Calculated properties

Compound; Space group; System; Theory; Remark; Result; experiment
Fe2Co3Pt3; P4mm; +1% uniaxial strain along [100]; DFT (LDA); -; theoretical electronic band gap 0.0 eV; -
chalcopyrite CdSiAs2; I-42d; -; DFT (PBEsol); -; "a-axis length 5.885 Å; unit-cell edge length c 10.98 Å; density 5.069 g/cm^3; average distance from each atom to its closest neighbor 2.435 Å"; a = 5.884, c = 10.882 Å (chalcopyrite, 298 K), density 5.12 g/cm³ (chalcopyrite, from lattice constants)
galena (PbS); Fm-3m; +0.75% uniaxial strain along [001]; DFT (PBE); -; volume 28 A^3/atom; unstrained PbS (Fm-3m): volume 25.86 Å³/atom (120 K, diffraction)
GaTe; -; sheet, +4% uniaxial strain in its plane, at right angles to a shortest lattice vector; HSE06@PBE; -; E_vac − E_VBM 5.5 eV; -
Ca2ZrHfO6; P4mm; -; DFT (PBE); -; "minimum optical phonon frequency ω_min at the Γ point (imaginary modes negative) 40.11 cm⁻¹; mean electronic dielectric constant ε_∞ 4.197; long-wavelength index of refraction (isotropic average) 2.049; optical birefringence (extraordinary minus ordinary) -0.040"; -
CdIn₂Mg₂O₈Si; Cm, #8; ε_biax = -0.8% in the (001) plane; DFT (PBE); -; "strain energy 1.025 meV atom⁻¹; half-trace of the in-plane stress tensor (compression negative) -1.640 GPa"; -
Cr₃O₈W; Pm, #6; -; r²SCAN+rVV10; doubtful: it includes the strain energy of another functional's geometry; enthalpy of formation -2.2 eV per atom; -
HfN₄Si₂; R3m, #160; -3% (11-20) biaxial strain, out-of-plane dimension fixed; HSE06@PBE; -; theoretical minimum direct band gap 3.611 eV; -
Bi2CS; Cm; -; SevenNet-l3i5 (machine-learned potential); doubtful: this method may have relaxed the cell to another structure than the given one; enthalpy of formation 0.6 eV per atom; -
As₃CoKO₉; Cc, #9; -; DFT (r2SCAN); -; maximum site-projected spin moment 2.720 μ_B; -
Mn₂NaO₆Y; P-6m2, #187; -; DFT (PBE); -; volume 11 A^3/atom; -
MnNi₆Pt; P4/mmm, #123; -; MACE-MPA-0 (machine-learned potential); -; "Hill shear modulus 92.12 GPa; isotropic Young's modulus in the Voigt–Reuss–Hill (VRH) scheme 238.9 GPa; elastic stiffness c11 279.1 GPa; elastic stiffness c12 159.8 GPa; elastic stiffness c13 155.7 GPa; elastic stiffness c33 264.2 GPa"; -
CsTlCl₃ (cesium thallium trichloride); Fm-3m, #225; ε_[111] = -2%, uniaxial; DFT (r2SCAN); -; "harmonic average of the effective mass of holes over crystal directions 0.612 m₀; strain energy 0.468 meV atom⁻¹; uniaxial normal stress (compression negative) -0.216 GPa"; -
Ge₄PdPt₃Ti₄; P-43m, #215; -; PET-MAD-S 1.6 (machine-learned potential); -; volume 17 A^3/atom; -
Ag₃AuCu₂Sn₂; Pm, #6; ε_biax = -1.5% in the (010) plane; PW91; -; "N(E) within ~0.2 eV of E_F 0.281 states/eV per atom; half-trace of the in-plane stress tensor (compression negative) -1.370 GPa"; -
HgMgO₂; P3m1, #156; -; SevenNet-l3i5 (machine-learned potential); -; volume 15 A^3/atom; -
HfSe₄Zr; -; ultrathin sheet; PET-OMat-S (machine-learned potential); -; minimum optical phonon frequency ω_min at the Γ point (imaginary modes negative) 49.64 cm⁻¹; -
HfTiO₄ (hafnium titanate); Pnc2, #30; -; PBE0; -; theoretical electronic band gap 5.5 eV; HfTiO4 (orthorhombic, Pbcn): optical gap 3.42 eV (film, annealed, indirect allowed transition, XPS Hf:Ti 0.38:0.62, optical absorption)
BiGe₂S₈Sb₃; C222, #21; -; MACE-MPA-0 (machine-learned potential); -; volume 24 A^3/atom; -
Hf₃N₆Nb₂Ti; P-3m1, #164; ε_biax = +1.5% in the (0001) plane; DFT (PBEsol); -; "N(E) within ~0.4 eV of E_F 0.364 states/eV per atom; strain energy 7.170 meV atom⁻¹; half-trace of the in-plane stress tensor (compression negative) 7.127 GPa"; -
MoS₂Se₂W; P3m1, #156; ε_biax = +1% in the (0001) plane; DFT (LDA); -; theoretical minimum direct band gap 1.334 eV; MoS2Se2W (alloy, P63/mmc): optical gap 1.74 eV (nanostructure, UV-Vis absorbance)
CoAg3; Pmm2; -3% uniaxial strain along [100]; PW91; -; net spin moment 0.4 μB per atom; -
AgIn4; I4/mmm; on the lattice of CuIn4; DFT (r2SCAN); -; "average distance from each atom to its closest neighbor 3.045 Å; mean distance between the silver site and the 12 closest atoms 3.036 Å"; -
SSe₃W₂; P3m1, #156; -; GFN1-xTB (tight binding); -; volume 18 A^3/atom; -